Calculated properties

Formula	Symmetry	Case	Method	Remark	Result	experimental value
Heusler MnPd<sub>2</sub>Sb	-	-	rSCAN	-	N(E) within ~0.2 eV of E<sub>F</sub> 0.339 states/eV per atom; average Fermi velocity 6.668 10⁵ m/s; spin polarization near the Fermi level -9.83 %; highest spin moment of any atom 4.207 μB	ordered moment 4.4 μB (for Mn, magnetic and neutron diffraction study)
Nb3CN2	P-6m2	-4.5% biaxial strain in the (0001) plane, other dimensions held	DFT-PBE	-	N(E) within ~0.2 eV of E<sub>F</sub> 0.359 states/eV per atom; E<sub>strain</sub> 114.8 meV per atom; mean in-plane stress σ<sub>∥</sub> (positive = tensile) -40.36 GPa	-
EuGe<sub>2</sub>	P6/mmm, hexagonal	+3% (0001) biaxial strain	DFT-r2SCAN	doubtful	N(E) within ~0.2 eV of E<sub>F</sub> 0.730 states/eV per atom; spin polarization near the Fermi level 51.68 %	-
Ag<sub>3</sub>Al<sub>5</sub>	Amm2, orthorhombic	ε_[001] = +2.25%, uniaxial	DFT (LDA)	-	N(E) within ~0.2 eV of E<sub>F</sub> 0.342 states/eV per atom	-
AuSb2	Fm-3m	-	DFT-PBEsol	doubtful: the k-mesh, or the interpolation on it, may be too coarse	N(E) within ~0.2 eV of E<sub>F</sub> 0.320 states/eV per atom; average Fermi velocity 11.14 10⁵ m/s	-
NbMoN<sub>2</sub>	Pmm2, orthorhombic	-	rSCAN	-	N(E) within ~0.2 eV of E<sub>F</sub> 0.382 states/eV per atom	-
Ti3Co3GeSi2	P-62m	-	DFT-PBEsol	-	N(E) within ~0.2 eV of E<sub>F</sub> 0.764 states/eV per atom	-
PtCoSi	P6<sub>3</sub>/mmc, hexagonal	-	DFT-PBE	-	N(E) within ~0.2 eV of E<sub>F</sub> 0.560 states/eV per atom	-
PtCu<sub>3</sub>Sn<sub>4</sub>	P2/m, monoclinic	-	rVV10	-	N(E) within ~0.2 eV of E<sub>F</sub> 0.335 states/eV per atom	-
HfSeTe	P-6m2, hexagonal	fixed MoSeTe cell	LDA+SOC	-	N(E) within ~0.2 eV of E<sub>F</sub> 0.686 states/eV per atom	-
MoSi	Cmmm	on the lattice of TiSi	DFT-PBEsol	-	N(E) within ~0.2 eV of E<sub>F</sub> 0.918 states/eV per atom	-
L12 LaPb3	Pm-3m	+2% biaxial strain in the (001) plane, other dimensions held	DFT-PBEsol	-	N(E) within ~0.2 eV of E<sub>F</sub> 0.677 states/eV per atom; E<sub>strain</sub> 7.934 meV per atom; mean in-plane stress σ<sub>∥</sub> (positive = tensile) 2.161 GPa	-
ZrOHCl	Pmm2, orthorhombic	-0.8% (001) biaxial strain	PW91	-	N(E) within ~0.2 eV of E<sub>F</sub> 0.594 states/eV per atom; average Fermi velocity 2.173 10⁵ m/s	-
NiCu<sub>2</sub>Al<sub>5</sub>	Pmm2, orthorhombic	-	DFT-r2SCAN	-	N(E) within ~0.2 eV of E<sub>F</sub> 0.363 states/eV per atom	-
HfTaSe<sub>4</sub>	C2/m, monoclinic	-1% (001) biaxial strain	DFT (LDA)	-	N(E) within ~0.2 eV of E<sub>F</sub> 0.355 states/eV per atom	-
TiCu	P-6m2, hexagonal	P = 7.5 GPa	revPBE	-	N(E) within ~0.2 eV of E<sub>F</sub> 1.132 states/eV per atom; average Fermi velocity 2.803 10⁵ m/s	-